{"compound": "CaYSe2F", "space_group": "P4/nmm", "system": "(100) surface, 5.9 Å film", "method": "HSE06 hybrid DFT", "remark": "doubtful: the cell's symmetry or starting geometry may have kept it from a lower structure", "calculated smallest direct gap [eV]": 0.315}
{"compound": "BiTlRbCs", "system": "(010) surface slab, around 9 Å in thickness, indices relative to the ordered structure's axes, outermost Rb exchanged for Na", "method": "HISS+SOC", "remark": "doubtful: the gap is so narrow that the bands may be crossed or inverted", "calculated smallest direct gap [eV]": 0.370}
{"compound": "AlGaPAs(11-20)", "space_group": "P3m1", "system": "t_film = 3.9 Å", "method": "HSE06 hybrid DFT", "calculated smallest direct gap [eV]": 2.848}
{"compound": "CdS(010)", "space_group": "Pmmn", "system": "t_film = 12.7 Å", "method": "GGA-PBEsol", "calculated smallest direct gap [eV]": 1.518, "experimental value": "bulk CdS (greenockite, P63mc): band gap = 2.4 eV"}
{"compound": "Mg2K2Si2O7(10-10)", "space_group": "P-31m", "system": "t_film = 13.2 Å", "method": "sX-LDA", "calculated smallest direct gap [eV]": 4.688}
{"compound": "CsKPdH4", "space_group": "I-4m2", "system": "(100) surface, 6.1 Å film", "method": "HISS+SOC", "calculated smallest direct gap [eV]": 4.556}
{"compound": "Cu2GeS3(100)", "space_group": "Imm2", "system": "t_film = 7.5 Å", "method": "HSE06 hybrid DFT", "calculated smallest direct gap [eV]": 1.016, "experimental value": "bulk Cu2GeS3 (Cc): band gap = 1.59 eV (exciton photoluminescence)"}
{"compound": "PtSnS3Se", "space_group": "Cm", "system": "isolated sheet, 3L", "method": "HISS+SOC", "calculated smallest direct gap [eV]": 2.225}
{"compound": "ZnCd4S4Te(11-20)", "space_group": "R3m", "system": "t_film = 8.3 Å", "method": "HISS+SOC", "calculated smallest direct gap [eV]": 2.478}
{"compound": "TcKO3(001)", "space_group": "P2_1/m", "system": "t_film = 6.5 Å", "method": "HSE06 hybrid DFT", "calculated smallest direct gap [eV]": 2.676}
{"compound": "BeK2Rb2As2", "system": "(11-20) surface slab, with a thickness of about 8 Å, orientation given in the ordered crystal's own axes", "method": "HSE06 hybrid DFT", "calculated smallest direct gap [eV]": 0.742}
{"compound": "Ag2MgSiS4(100)", "space_group": "I-42m", "system": "t_film = 5.5 Å", "method": "r2SCAN meta-GGA", "calculated smallest direct gap [eV]": 2.724}
{"compound": "BiPb2ScO6(010)", "space_group": "P2_1/c", "system": "t_film = 5.8 Å", "method": "HSE06 hybrid DFT", "calculated smallest direct gap [eV]": 2.968}
{"compound": "Cd3Mg2Se2Te3(100)", "space_group": "I-4m2", "system": "t_film = 6.7 Å", "method": "HSE06 hybrid DFT", "calculated smallest direct gap [eV]": 2.416}
{"compound": "Al2GaPSb2(010)", "space_group": "Cm", "system": "t_film = 8.4 Å", "method": "GGA-PBEsol", "calculated smallest direct gap [eV]": 0.947}
{"compound": "YBr3", "space_group": "R-3", "system": "sheet, 1 layer", "method": "HSE06+D3(BJ)", "calculated smallest direct gap [eV]": 5.340}
{"compound": "SnTi2Hf2S10", "space_group": "C2/m", "method": "SOGGA", "calculated smallest direct gap [eV]": 0.643}
{"compound": "ordered In0.75Al0.25As(11-20)", "space_group": "P3m1", "system": "t_film = 4.2 Å", "method": "HSE06 hybrid DFT", "calculated smallest direct gap [eV]": 2.554}
{"compound": "In2S3", "space_group": "Cmc2_1", "system": "isolated sheet, 2L", "method": "HSE06+D3", "calculated smallest direct gap [eV]": 2.733, "experimental value": "bulk In2S3 (β, I41/amd): smallest direct gap = 2.03 eV (300 K, optical)"}
{"compound": "Cd2Zn2S3Se", "space_group": "R3m", "system": "(11-20) surface, 6.0 Å film", "method": "HISS", "calculated smallest direct gap [eV]": 3.273}
{"compound": "Sn3Ag2Se8(110)", "space_group": "C2/m", "system": "t_film = 13.0 Å", "method": "r2SCAN meta-GGA", "calculated smallest direct gap [eV]": 0.907}
{"compound": "MgZn3SSe3", "space_group": "P3m1", "system": "(11-20) surface, 9.9 Å film", "method": "HSE06 hybrid DFT", "calculated smallest direct gap [eV]": 3.253}
{"compound": "SrPb2Te3", "space_group": "P-3m1", "system": "(11-20) surface, 11.5 Å film", "method": "HSE06 hybrid DFT", "calculated smallest direct gap [eV]": 1.367}
{"compound": "SrLiAs(010)", "space_group": "Pnma", "system": "t_film = 9.0 Å", "method": "r²SCAN+rVV10", "calculated smallest direct gap [eV]": 1.288}